Computed values

rhombohedral BaTiO3 in R3m (at 5 GPa) was studied in rigid-ion Morse (force field) (remark: doubtful), where its volume equals 12 Å³ per atom. Measurements on BaTiO3 (R3m) at ambient pressure find a volume of 12.84 Å³/atom (diffraction).